Simulation summary

With GGA-PBEsol, we obtain for trigonal GaAlNP (P3m1, #156) (-2% biaxial strain in the (10-10) plane) a theoretical E_g of 0.00 eV.
Calculations on Ge2N2O (Cmc21) (-3.6% biaxial strain in the (100) plane) with PBE+rVV10L yield a theoretical E_g of 2.66 eV.
With rev-vdW-DF2, we obtain for monoclinic YScGa4N6 (Cm, #8) (-2.4% biaxial strain in the (001) plane) a theoretical E_g of 2.65 eV.
Calculations on galena (lead(II) sulfide) (at 2 GPa) with LDA (VWN)+SOC yield a theoretical E_g of 0.17 eV. In experiments on PbS (Fm-3m) at ambient pressure, the band gap is 0.46 eV (powder, diffuse reflectance).
Calculations on trigonal ZrNb2N3 (P-3m1, #164) with LAK yield a theoretical E_g of 0.00 eV.
Calculations on monoclinic SnGeSb4Se8 (Cm, #8) (-1.5% biaxial strain in the (010) plane) with GGA-PBEsol yield a theoretical E_g of 0.00 eV.
With TPSS, we obtain for monoclinic Pd4SiGe3 (Pm, #6) a theoretical E_g of 0.00 eV.
With rev-vdW-DF2, we obtain for monoclinic Sn4SSe7 (Pm, #6) a theoretical E_g of 0.27 eV.
With GGA-PBEsol, we obtain for a nanosheet of BiSbSeTe2 (-1.5% biaxial strain in its plane) a theoretical E_g of 0.79 eV.
With HSE06@PBE, we obtain for rhombohedral lithium antimonate (LiSbO3) (R-3, #148) a theoretical E_g of 4.50 eV.
Calculations on monoclinic GaAlB2N4 (Cm, #8) (-3% uniaxial strain along [001]) with GGA-PBEsol yield a theoretical E_g of 3.89 eV.
With optB88-vdW, we obtain for hcp silver (-1.2% biaxial strain in the (10-10) plane) a theoretical E_g of 0.00 eV. In the lab, unstrained Ag (Fm-3m) shows a band gap of 0 eV (a metal, no gap).
With HSE06@PBE, we obtain for tetragonal Sn2OS (P-4m2, #115) a theoretical E_g of 0.58 eV.
Calculations on corundum-type indium(III) oxide (R-3c, #167) (-1% biaxial strain in the (0001) plane) with HSE06@PBE yield a theoretical E_g of 2.46 eV. Measurements on unstrained In2O3 (corundum (α), R-3c) find an optical gap of 3.7 eV.
With GGA-PBE, we obtain for tetragonal RuNb4 (I4/mmm, #139) (at 3 GPa) a theoretical E_g of 0.00 eV.
With r²SCAN, we obtain for trigonal Ni2Al (P-3m1, #164) (+4.5% uniaxial strain along [11-20]) a theoretical E_g of 0.00 eV.